Simulation summary

Cu₂SnTe₃ (copper tin telluride) [No. 44] was studied in DFT-PBEsol, where its volume equals 28.0 Å³ per atom.

Within DFT-r2SCAN, CsAgSiC [No. 40] is found to have a volume of 37.2 Å³ per atom.

Within GAM, Co₂AlSi₃ (cobalt aluminum silicide) [No. 224] is found to have a volume of 12.7 Å³ per atom.

Within DFT-HSE06, La₃Y₃Bi₃Te₂Se [No. 8] (pressurized to 1 GPa) is found to have a volume of 31.1 Å³ per atom.

Within DFT-HSE06, Ba2MgH6 [Fm-3m] is found to have a volume of 14.6 Å³ per atom.

Pb3GeS4 [R-3m] was studied in DFT-HSE06, where its volume equals 24.8 Å³ per atom.

the Nb-Ru compound Nb₅Ru [No. 123] (under uniaxial strain of +0.8% in the [100] direction) was studied in DFT-PBEsol, where its volume equals 16.8 Å³ per atom.

Si₂CGe [No. 156] was studied in DFT-r2SCAN, where its volume equals 15.2 Å³ per atom.

Within DFT-PBEsol, cubic boron arsenide [No. 216] (under uniaxial strain of -1.5% in the [001] direction) is found to have a volume of 13.5 Å³ per atom. Experiment gives unstrained BAs (F-43m) a volume of 13.63 Å³/atom (diffraction).

Mg2Cd2STe3 [Pmm2] was studied in rVV10+SOC, where its volume equals 32.3 Å³ per atom.

LuMgNO [No. 123] (ε_biax = +3% in the (110) plane) was studied in optB86b-vdW, where its volume equals 12.5 Å³ per atom.

Al₃P₂Sb [No. 119] (ε_biax = +1% in the (001) plane) was studied in DFT-r2SCAN, where its volume equals 23.4 Å³ per atom.

Within DFT (LDA), the Hf-W-In compound HfWIn₄ [No. 216] is found to have a volume of 19.9 Å³ per atom.

Within MACE-MPA-0 (machine-learned potential), the Y-Pd-Sn compound Y₂PdSn [No. 38] is found to have a volume of 25.5 Å³ per atom.

Within SG4, Ta₂NbMn₃Co₃Ga₃ [No. 44] is found to have a volume of 12.7 Å³ per atom.

Nb3Ru [Pm-3n] was studied in DFT-r2SCAN, where its volume equals 17.0 Å³ per atom.